Simulation summary

| formula | symmetry | system | method | remark | result | experiment |
|---|---|---|---|---|---|---|
| Si2GeSn | R3m | - | PET-MAD-S 1.6 (machine-learned potential) | - | lowest Γ-point phonon frequency excluding acoustic modes (imaginary reported as negative) 62.54 1/cm | - |
| BaPbTi$_2$O$_6$ | No. 123 | -2.25% biaxial strain in the (001) plane, other dimensions held | DFT-PBEsol | - | mean NN distance 2.099 angstrom; minimum distance from Ti to its nearest neighbors 1.931 angstrom; maximum distance from Ti to its first-shell neighbors 1.998 angstrom | - |
| Fe$_3$CoS$_2$Se$_2$ | No. 6 | -1% uniaxial strain along [100] | PET-OMat-S (machine-learned potential) | - | volume per atom 13.4 Å^3/atom | - |
| rhombohedral CsGeCl$_3$ | No. 160 | - | SevenNet-l3i5 (machine-learned potential) | - | volume per atom 34.7 Å^3/atom | - |
| theta-Ga2Cu | P4/mmm | - | DFT (r2SCAN) | - | average DOS within approximately ±0.2 eV of the Fermi level 0.295 states/eV per atom; mean Fermi velocity ⟨v$_F$⟩ 11.43 10⁵ m/s | - |
| Mg$_{10}$ZnPb | No. 189 | - | DFT-PBEsol | - | formation energy from the elements -0.01 eV atom⁻¹ | - |
| GeBiInTe$_4$ | - | two-dimensional (2D) nanosheet, -0.5% biaxial strain in its plane | DFT (LDA) | - | electron effective mass m* 0.23 m_0 | - |
| Ni$_3$In$_2$Sb$_2$ | No. 12 | +1.5% biaxial strain in the (001) plane | DFT (r2SCAN) | - | maximum distance from Ni to its first-shell neighbors 2.971 angstrom; (001) out-of-plane strain -1.354 % | - |
| SnGeO$_4$ | No. 65 | - | rigid-ion Morse (force field) | without LO-TO splitting | highest-frequency Γ mode without LO–TO splitting 917 1/cm | - |
| wurtzite SiGe | No. 186 | +0.8% biaxial strain in the (10-10) plane | Tersoff (force field) | without LO-TO splitting | highest-frequency Γ mode without LO–TO splitting 444 1/cm | Si0.5Ge0.5 (diamond-type random alloy, Fd-3m): highest zone-centre phonon 490 cm⁻¹ (film, 300 K, Raman scattering) |
| In6PNAs2Sb2 | Cm | - | DFT (r2SCAN) | - | cell parameter a 18.49 angstrom; unit-cell parameter b 4.243 angstrom; unit-cell edge length c 8.609 angstrom; density 5.694 g/cm3; mean NN distance 2.502 angstrom; ∠(a, c) of the conventional cell 103.2 degrees | - |
| GaBNP | No. 156 | - | PET-MAD-S 1.6+D3(BJ) (machine-learned potential) | - | formation energy from the elements -0.55 eV atom⁻¹ | - |